First-principles data

LAK predicts that orthorhombic In2AlNP2 in No. 44 has a calculated smallest direct gap of 0.750 eV. HISS predicts that monoclinic Tl2Pb2Se3 in No. 12 has a calculated smallest direct gap of 1.346 eV. r²SCAN-L predicts that the (001) surface of monoclinic SrIn2I4 in No. 12 (16.4 Å thick film) has a calculated smallest direct gap of 2.855 eV. SG4 gives a 2D sheet of monoclinic RuSe2 in No. 12 (1 layer thick) a calculated smallest direct gap of 0.563 eV. HSE06 predicts that the (100) surface of tetragonal ordered Mg0.25Zn0.75O in No. 139 (4.3 Å thick film) has a calculated smallest direct gap of 3.396 eV. When Mg0.25Zn0.75O (alloy, wurtzite, P63mc) is measured, the band gap is 3.8 eV (film, 300 K, optical absorption). rev-vdW-DF2 gives the (101) surface of tetragonal Rb2PdBr4Cl2 in No. 139 (5.9 Å thick film) a calculated smallest direct gap of 1.114 eV. HSE06 predicts that a 2D sheet of monoclinic InSbS4 in No. 10 (2-layer slab) has a calculated smallest direct gap of 1.573 eV. r²SCAN predicts that the (110) surface of orthorhombic In3As2Sb in No. 36 (13.0 Å thick film) has a calculated smallest direct gap of 0.968 eV. HSE06 gives triclinic RbICl in No. 2 a calculated smallest direct gap of 3.070 eV. HSE06@PBE gives tetragonal Al2BP2As in No. 119 a calculated smallest direct gap of 1.661 eV. r²SCAN+D4 predicts that the (010) surface of monoclinic ordered Cd0.2Zn0.8Te in No. 8 (8.7 Å thick film) has a calculated smallest direct gap of 2.227 eV. HSE12s gives KNaZnSe2 in C2/c a calculated smallest direct gap of 2.861 eV. HSE06 gives the (110) surface of tetragonal ordered Cs0.2Rb0.8Br in No. 139 (10.4 Å thick film) a calculated smallest direct gap of 5.254 eV. r²SCAN predicts that the (11-20) surface of trigonal In3GaPAs3 in No. 156 (10.5 Å thick film) has a calculated smallest direct gap of 1.308 eV. r²SCAN predicts that the (11-20) surface of trigonal CuGaTe2 in No. 156 (6.4 Å thick film) has a calculated smallest direct gap of 0.831 eV. When bulk CuGaTe2 (I-42d) is measured, the band gap is 1.24 eV (at about 300 K). HSE06 predicts that trigonal BiGaTeO6 in No. 149 has a calculated smallest direct gap of 3.832 eV and a hole mass (harmonic mean over directions) of 0.559 m_e. Measurements on BiGaTeO6 (P312) find a band gap of 3.49 eV (298 K, UV-vis diffuse reflectance). HSE06 gives the (11-20) surface of rhombohedral Sr2AsCl in No. 166 (8.9 Å thick film) a calculated smallest direct gap of 1.574 eV. N12-SX predicts that trigonal Cs2CeCl6 in No. 164 has a calculated smallest direct gap of 3.979 eV. HSE06 predicts that the (100) surface of tetragonal Cs2SbOF5 in No. 107 (12.6 Å thick film) has a calculated smallest direct gap of 5.046 eV. N12 predicts that the (110) surface of NaBi3O4Br2 in Amm2 (3.9 Å film) has a calculated smallest direct gap of 2.816 eV. HSE06 gives a (11-20) surface slab of Ga4BP4Sb (about 8 Å thick, orientation given in the ordered crystal's axes, with nitrogen in place of the outermost phosphorus) a calculated smallest direct gap of 0.914 eV. HSE06 gives GaAsO4 in C2221 a calculated smallest direct gap of 5.499 eV. HSE06 gives monoclinic Cu2CdIn2Se5 in No. 8 a calculated smallest direct gap of 0.585 eV and a hole mass (harmonic mean over directions) of 0.257 m_e. HSE06 predicts that the (100) surface of orthorhombic Cu2ZnO3 in No. 59 (3.9 Å thick film) has a calculated smallest direct gap of 1.027 eV. rVV10 predicts that a sheet of HfZr2S3Te3 in P1 (1 layer) (remark: doubtful: the gap is so narrow that the bands may be crossed or inverted) has a calculated smallest direct gap of 0.325 eV. HSE06 predicts that a 2D sheet of monoclinic In2HfSe3 in No. 11 (1 layer thick) has a calculated smallest direct gap of 1.106 eV. r²SCAN gives the (010) surface of monoclinic Ga5AlP4As2 in No. 8 (11.7 Å thick film) a calculated smallest direct gap of 1.864 eV. LDA (VWN) predicts that the (11-20) surface of Ba2BiI in R-3m (12.6 Å film) has a calculated smallest direct gap of 0.578 eV. HSE12s gives orthorhombic SrCaHgAs2 in No. 36 a calculated smallest direct gap of 0.797 eV. r²SCAN predicts that a 2D sheet of monoclinic ordered HfS1.5Te0.5 in No. 12 (2-layer slab) has a calculated smallest direct gap of 0.339 eV. MGGAC predicts that the (11-20) surface of rhombohedral CaTiSb2 in No. 160 (6.0 Å thick film) has a calculated smallest direct gap of 0.450 eV. HSE06 predicts that orthorhombic KSnBr3 in No. 63 has a calculated smallest direct gap of 2.868 eV and a hole mass (harmonic mean over directions) of 0.531 m_e.